TmFeO3 (Pnma) / r2SCAN / lattice constant a: 5.558 Å / lattice constant b: 7.544 Å / lattice constant c: 5.190 Å; vs experiment: a = 5.576, b = 7.584, c = 5.251 Å (diffraction, on the paper's own axes)
neodymium telluride (NdTe2) (No. 129) / vdW-DF2 / lattice constant a: 4.689 Å / lattice constant c: 9.404 Å; vs experiment: a = 4.413, c = 9.026 Å (diffraction)